With r2SCAN, we obtain for LiCrTe2 (No. 227) a maximum atomic magnetic moment μ_max of 3.23 μB, a saturation magnetization of 0.37 T and an energy advantage of parallel spin alignment over the best alternative arrangement of 18 meV per magnetic atom. When LiCrTe2 (P-3m1) is measured, the ordered moment is 3.09 μB (for Cr, 1.8 K, neutron powder diffraction).
Calculations on potassium periodate (No. 88) with HSE06 yield a computed Eg (direct) of 4.45 eV.
Calculations on HgCrF6 (No. 148) with PBE yield a maximum atomic magnetic moment μ_max of 1.57 μB, a saturation magnetization of 0.00 T and an energy advantage of parallel spin alignment over the best alternative arrangement of -1 meV per magnetic atom.
With r2SCAN+rVV10, we obtain for RbScO2 (No. 166) a heat of formation of -3.01 eV per atom.
Calculations on NaCuSc2S4 (No. 63) with r2SCAN+rVV10 yield a heat of formation of -1.75 eV per atom.
With r2SCAN+rVV10, we obtain for Li2SiSe3 (No. 36) a magnetization M of 0.00 Bohr magnetons per atom.
With r2SCAN+rVV10, we obtain for gadolinium oxyhydroxide (No. 4) a cell volume per atom of 11.4 Å³ per atom.
With r2SCAN, we obtain for VRh2Al2 (No. 99) a heat of formation of -0.90 eV per atom.
Calculations on MnCr3N4 (No. 187) with PBE yield a cell volume per atom of 8.0 Å³ per atom.
Calculations on NaY2NbO6 (No. 14) with HSE06 yield a computed band-gap energy of 5.30 eV.
With r2SCAN, we obtain for hexagonal lithium phosphide (No. 194) a K0 of 41 GPa. In the lab, it shows a bulk modulus of 30 GPa (hexagonal Na3As-type, powder, 300 K, XRD pressure-volume data).
Calculations on Cs2TlAgF6 (No. 225) with r2SCAN yield a heat of formation of -2.32 eV per atom.